[r2SCAN] monoclinic Fe7Pd3 (space group C2/m), no spin: average volume per atom = 11 Å³ per atom
[LDA] tetragonal GaPu (space group I4/mmm), +2.25% uniaxial strain along [110] (remark: doubtful: it relaxed to a cell whose proportions differ from the given one's by over 8%): N(E) within ~0.2 eV of E_F = 1.991 states/eV per atom, spin polarisation of the electronic states near the Fermi level = 61.92 %, highest spin moment of any atom = 4.651 μB, strain energy = 2.961 meV/atom, uniaxial stress σ (positive in tension) = 2.011 GPa
[SCAN0] trigonal Zn3Cd2MgS6 (space group P3m1): calculated band gap = 3.5 eV
[LDA] trigonal W3TaSSe7 (space group P3m1), -1.5% uniaxial strain along [11-20]: N(E) within ~0.4 eV of E_F = 0.219 states/eV per atom
[PBEsol+DMFT] Mn2Fe2PdPt5Ni6 (space group Fmm2): largest paramagnetic-state d-shell local moment at long times = 3.873 μB, highest instantaneous on-site magnetic moment of the d electrons = 3.989 μB
[BEEF-vdW] tetragonal Pt2NbLi (space group P4/mmm), +1% biaxial strain in the (001) plane: calculated band gap = 0.0 eV
[PBEsol] cubic PbCaRb2Br6 (space group Fm-3m), on the lattice of Cs2CaPbBr6: m_e* = 0.42 mₑ
[BEEF-vdW] monoclinic Sn4Cu2NbZr (space group Cm) (remark: doubtful: it includes the strain energy of another functional's geometry): relative energy vs. P4mm ordering = -2.065 meV/atom
[rev-vdW-DF2] monoclinic HgN6 (space group P21/c), +1.5% biaxial strain in the (100) plane: average volume per atom = 17 Å³ per atom
[HSE06] brannerite-type ZnV2O6 (space group C2/m), +1% uniaxial strain along [001]: calculated band gap = 3.7 eV; vs experiment: unstrained ZnV2O6 (C2/m): band gap 2.09 eV (powder, diffuse reflectance)
[PBEsol] monoclinic NbTaY2O8 (space group P2), on the lattice of In2TaNbO8: median optical transition energy = 8.122 eV
[r2SCAN] monoclinic SnCdCu2S3Se (space group Cc): average volume per atom = 22 Å³ per atom